Computed values

| Crystal | Symmetry | System | Method | Remark | Result | lab value |
|---|---|---|---|---|---|---|
| L12 MnNi₃ | Pm3̄m | uniaxial strain ε = +2% along [110] | optB88-vdW | - | volume 11.3 Å³/atom | unstrained MnNi3 (Pm-3m): volume 11.60 Å³/atom (diffraction) |
| RbCaSbCl₆ | P312 | - | r2SCAN+rVV10 | - | energy of formation -1.92 eV/atom | - |
| Si₂C₃ | I4̄m2 | external pressure of 10 GPa | DD-r2SCANH | - | computed smallest direct gap 2.808 eV | - |
| Li₃YSc₂S₃Te₃ | P31m | +1.6% isotropic strain within the (101̄0) plane | HSE06 hybrid DFT | without LO-TO splitting | top optical phonon 357 cm-1 | - |